Simulation summary

Task: estimate the r2SCAN result for Li$_2$Cr$_3$PaN$_6$ [C2/m, No. 12].
Answer: volume 9.8 Å³/atom

Task: estimate the r2SCAN result for ZrPd$_3$Al$_2$ [P4/mmm, No. 123].
Answer: volume 15.5 Å³/atom

Task: estimate the r2SCAN result for Ce(AsO$_4$)Cl [C2/m, No. 12].
Answer: volume 16.4 Å³/atom

Task: estimate the r2SCAN+U+rVV10 result for Co4(C2O4)(PO4)2·2H2O [P21/c].
Answer: volume 9.8 Å³/atom
In the lab, it shows a volume of 10.10 Å³/atom (293 K, diffraction).